* SmRuSi (space group P4/nmm), +2.4% biaxial strain in the (001) plane: PBEsol net spin moment 2.02 μB/atom; vs experiment: unstrained SmRuSi (P4/nmm): saturation moment per atom 0.05 μB (magnetization)
* Co3Al (space group P-3m1): PBEsol net spin moment 0.00 μB/atom
* Tb-Cu-In compound TbCuIn (space group P-62m, hexagonal): PBEsol net spin moment 2.03 μB/atom
* Eu4Pd13Au9 (space group P-6m2): PBE+U net spin moment 1.08 μB/atom
* mercury vanadium oxide Hg<sub>2</sub>VO<sub>4</sub> (space group Fd-3m, cubic): PBE+U net spin moment 0.00 μB/atom
* magnesium copper chloride Mg<sub>3</sub>CuCl<sub>8</sub>, two-dimensional structure, in-plane ε<sub>xx</sub> = ε<sub>yy</sub> = +0.8%: PBEsol net spin moment 0.08 μB/atom
* CrSBr, two-dimensional structure, uniaxially strained in-plane by +1.2%, normal to a shortest lattice vector: PBEsol+U net spin moment 1.00 μB/atom
* Fe3AlB6O15 (space group R3): r2SCAN net spin moment 0.20 μB/atom
* VCuI2F (space group P2/m): HSE03 net spin moment 0.00 μB/atom
* silver indium vanadium oxide AgInV<sub>2</sub>O<sub>6</sub> (space group P4/mmm, tetragonal): PBE (remark: doubtful) net spin moment 0.06 μB/atom
* spinel MnV<sub>2</sub>O<sub>4</sub>: PBEsol (remark: not the ground state) net spin moment 1.21 μB/atom; vs experiment: saturation moment per atom 0.293 μB (spinel)
* vanadium platinum selenide VPt<sub>2</sub>Se<sub>6</sub> (space group P-3m1, trigonal): rev-vdW-DF2 net spin moment 0.14 μB/atom
* Lu2TiAlO6 (space group I4/m): revPBE net spin moment 0.09 μB/atom
* Li2Fe3TeO8 (space group P63mc), +1.5% biaxial strain in the (0001) plane: PBE net spin moment 0.97 μB/atom
* vanadium sulfide VS<sub>2</sub>, two-dimensional structure: WC net spin moment 0.25 μB/atom
* copper manganese fluoride Cu<sub>3</sub>MnF<sub>6</sub> (space group R-3, rhombohedral): PBE+U net spin moment 0.10 μB/atom
* vanadium tantalum oxide VTaO<sub>4</sub> (space group Cmmm, orthorhombic), external pressure of 5 GPa: PBEsol net spin moment 0.32 μB/atom
* Y-Cu-Er compound YCu<sub>2</sub>Er (space group Fm-3m, cubic): PBEsol net spin moment 0.64 μB/atom
* cubic perovskite SrRuO<sub>3</sub>: WC net spin moment 0.25 μB/atom; vs experiment: SrRuO3 (orthorhombic): saturation moment per atom 0.28 μB (low temperature)
* MnWO3F2 (space group Cmcm): PBE+U net spin moment 0.00 μB/atom
* neodymium oxide Nd<sub>2</sub>O<sub>3</sub> (space group P-3m1, trigonal), +1.5% (0001) biaxial strain: PBE net spin moment 1.20 μB/atom
* Ru-Co-Ni compound RuCoNi (space group C2/m, monoclinic): r2SCAN (remark: doubtful: two programs disagree under PBEsol) net spin moment 0.99 μB/atom
* lutetium vanadium oxide LuVO<sub>3</sub> (space group Imma, orthorhombic): r2SCAN+rVV10 net spin moment 0.40 μB/atom
* chromium titanium sulfide Cr<sub>2</sub>TiS<sub>4</sub> (space group C2/m, monoclinic), +1% axial strain in the [001] direction: HSE06 net spin moment 0.86 μB/atom